First-principles data

ordered In₀.₅Al₀.₅N [Pmc2₁, orthorhombic]; DFT-HSE06; calculated smallest direct gap 2.56 eV; calculated energy gap including spin-orbit interaction 2.56 eV; density 5.56 g/cm3; energy above the convex hull of competing phases 78 meV atom⁻¹ [measured: In0.5Al0.5N (alloy, wurtzite, P63mc): optical gap 2.56 eV (film, sputtered on sapphire, degenerate n-type 10^20-10^21 cm-3, Burstein-Moss shifted)]
Tm₄Zr₃O₁₂ [P-1, triclinic]; G0W0@r2SCAN (remark: 4f levels left out); calculated E_g (G0W0) 6.50 eV
Cu2CoO4 [Fd-3m]; r2SCAN+U; density 5.91 g/cm3; energy above the convex hull of competing phases 19 meV atom⁻¹; N(E_F) 0.06 per eV per atom
chalcopyrite LiGaSe₂; DD-RSH-CAM with spin-orbit coupling; calculated band gap 3.84 eV [measured: band gap 3.4 eV (powder, optical band gap)]
pyrite-type CuS₂, (100)-oriented surface; DFT-r2SCAN; oxygen adsorption energy calculated with the r²SCAN functional 1.383 eV; ΔE_ads(OOH) at the r²SCAN level 4.39 eV; ΔE(O*) − ΔE(OOH*) computed with r2SCAN -3.01 eV
α-quartz SiO2 [P3221], interstitial Ag; the study of a defect (r2SCAN, against HSE06's band edges); energy of formation of the defect with the Fermi energy at the gap centre, in the growth limit that favours it 2.75 eV; Ag_i formation energy (E_F at midgap, elemental Ag reference) 2.75 eV
Y₂Ru [I4/mcm, tetragonal], (211)-oriented surface; RPBE (remark: on (211), C next to Y, H to Ru and Y); DFT-RPBE CH₄ dissociation barrier starting from the gas-phase molecule 1.015 eV; transition-state energy E_TS for dissociative adsorption of CH₄ with the RPBE functional 1.01 eV; dissociative chemisorption energy of CH₄ with fragments on neighbouring sites at the RPBE level -0.28 eV
PtCrSbO6 [P42nm]; DFT-HSE06; net spin moment 0.00 μB per atom
Al₆C₃N₂ [R-3m, rhombohedral]; DFT-r2SCAN; modulus of rigidity (G) 128 GPa; elastic modulus (E) 311 GPa
AlIr2O6 [P321], (10-10) surface; RPBE; DFT (RPBE) adsorption energy for H* -1.20 eV
Y₂Ni [C2/m, monoclinic]; DFT-r2SCAN (remark: the magnetic order is undecided); maximum atomic magnetic moment μ_max 0.09 μB; spontaneous magnetization 0.09 T; spin polarization ratio at the Fermi energy (absolute value) 27 %
beta-TeO2 [Pbca], scheme: MBD-FI, parts: layers; HSE06+MBD-FI (on r2SCAN+D4's structures); E_exf (HSE06+MBD-FI) 19.4 meV/Å^2
YHfN₂ [R-3m, rhombohedral]; DFT-r2SCAN; net spin moment 0.00 μB per atom
ordered Ba₂GeTe₂.₅Se₁.₅ [P1, triclinic]; DFT-HSE06; calculated band gap 1.46 eV
TmCoSi₃ [Cmmm, orthorhombic]; DFT-r2SCAN; elongation of the Wulff shape 1.29; Wulff shape flatness 1.009; percentage of total facet area from the dominant form in the equilibrium morphology 34 %; mean surface energy of the equilibrium morphology 1.67 J/m^2; formation energy at a particle size of 5 nm -0.415 eV per atom; equilibrium morphology sphericity 0.94
Ba₂MgN₂ [I4/mmm, tetragonal]; DFT-r2SCAN; atomic volume 23.8 A^3/atom